Computed values

rVV10 gives Ba1 I1 Pb1 (space group R-3m) a cell volume per atom of 44.1 Å³/atom.
r2SCAN meta-GGA predicts that Lu1 O2 (space group C2/m) has a cell volume per atom of 12.1 Å³/atom.
DFT (PBEsol) gives Ba1 Ge3 Zn1 (space group I4mm) (remark: doubtful) a c-axis unscreened plasma energy of 2.256 eV and a ρλ product along [001] of 64.94 10⁻¹⁶ Ω m².
MS0 gives Fr1 Rb3 Se2 (space group P-4m2) a cell volume per atom of 46.2 Å³/atom.
DFT-LDA gives Ga2 Li2 Se1 Te3 (space group C2) a hole effective mass (harmonic mean over directions) of 0.329 m_0.
DFT (PBEsol) gives Rb3AgI4 (space group Cmmm) (remark: without LO-TO splitting) a maximum zone-center phonon frequency (no LO-TO splitting) of 136 cm⁻¹.
HSE06 hybrid DFT gives Ba2ZrTiO6 (space group Fm-3m) a theoretical energy gap of 3.87 eV. Experimentally, Ba2ZrTiO6 (alloy, Pm-3m) has a band gap of 3.3 eV (diffuse reflectance).
r2SCAN meta-GGA gives Ag1 Cu1 Ge1 Se1 Te2 (space group P21) a highest Γ-point phonon frequency of the simulation cell of 232.0 cm⁻¹ and an alloy formation enthalpy from the Cmc21 parent compounds Ag2GeSeTe2 and Cu2GeSeTe2 of -0.577 meV/atom.
DFT (PBEsol) predicts that Ga1 Ru1 Y1 (space group P-6m2) has a Debye temperature (elastic) of 268.6 K.
DFT (PBEsol) predicts that Hg5 S4 Se1 (space group I4/mmm) has a bulk modulus K of 78 GPa.
PET-MAD-S 1.6 (machine-learned potential) gives HgGa4P4Se (space group R3m) (-0.75% biaxial strain in the (0001) plane) a cell volume per atom of 21.4 Å³/atom.
r2SCAN meta-GGA gives TlScF6 (space group R-3) (+2.4% uniaxial strain along [0001]) an average transverse strain of -1.768 %.
DFT (PBEsol) gives Cu2 Ni1 O2 Se2 Sr2 (space group I4/mmm) a N(E) within ~0.2 eV of EF of 0.501 states/eV per atom, a spin polarisation of the electronic states near the Fermi level of -27.16 % and a largest local magnetic moment (spin contribution) of 0.166 μB. Experiment gives Cu2 Ni1 O2 Se2 Sr2 (I4/mmm) an ordered moment of 1.31 μB (for Ni, 5 K, powder neutron diffraction).
r2SCAN meta-GGA predicts that Cd3 Mg2 S2 Te3 (space group Imm2) has a cell volume per atom of 30.1 Å³/atom.
PET-OMat-S+D3(BJ) (machine-learned potential) gives Br1 Cs2 I1 O8 (space group I-4m2) (+1.5% biaxial strain in the (001) plane, other dimensions held) a ΔE vs. the undeformed cell of 1.113 meV/atom and an average in-plane stress (tensile positive) of 0.521 GPa.
PBE0 predicts that Ba2 Br1 C1 I1 N2 (space group Cm) (at 1.5 GPa) has a theoretical energy gap of 5.71 eV.